Lu$_3$Th intermetallic (space group P6$_3$/mmc, no. 194) by r2SCAN (remark: the magnetic order is undecided) => net magnetic moment 0.23 μB per atom
iron(III) tantalate (FeTaO$_4$) (space group I4$_1$md, no. 109), neutral O monovacancy (V$_\text{O}$) by r2SCAN => change of the net moment by a vacancy 0.70 μB
rubidium zirconium vanadium oxide (Rb$_2$ZrV$_2$O$_8$) (space group P-3, no. 147) by r²SCAN+U => density 3.29 g/cm³, energy above competing phases 11 meV/atom
cobalt nickel germanide (CoNi$_{12}$Ge$_3$) (space group P4/mmm, no. 123) by LDA (remark: the magnetic order is undecided) => net magnetic moment 0.29 μB per atom
tungsten indium aluminum antimonide (WIn$_3$Al$_8$Sb$_{12}$) (space group P1, no. 1), (11-1) face by r²SCAN+rVV10 (remark: may be polar) => surface energy 0.67 J/m²
CrB-type AlHf by r²SCAN+rVV10 => formation energy -0.45 eV per atom [experiment: formation enthalpy = -79.79 kJ/mol (direct synthesis calorimetry)]
sodium hafnium nitride (NaHf$_4$N$_5$) (space group I4/m, no. 87), (310) face by r2SCAN => surface energy 1.43 J/m²
AgNb4S8 (space group R3m) by r²SCAN+rVV10 => density 4.93 g/cm³, energy above competing phases 8 meV/atom, cohesive energy 5.36 eV/atom, states at Fermi level 0.43 per eV per atom
gamma-calcium orthogermanate by HSE06 => formation energy -2.65 eV per atom
nickel silicide (NiSi$_{64}$) (space group R-3m, no. 166), interstitial Co (Co$_\text{i}$) by r²SCAN, against HSE06's band edges => defect's donor level, below the conduction-band bottom 0.29 eV, defect's acceptor level, above the valence-band top 0.76 eV, defect's deepest level, from the nearer band edge 0.29 eV
yttrium iridium silicide (Y$_4$IrSi$_3$) (space group Pmm2, no. 25) by r2SCAN => shear modulus 50 GPa, Young's modulus 128 GPa
TiCaGeO$_5$ (space group C2/c, no. 15), Cl on the O site (Cl$_\text{O}$) by the study of a defect in HSE06 (with r²SCAN's lattice and size correction) => defect's donor level by HSE06, below the conduction-band bottom 0.49 eV, defect's acceptor level by HSE06, above the valence-band top 4.03 eV, defect's deepest level by HSE06, from the nearer band edge 0.49 eV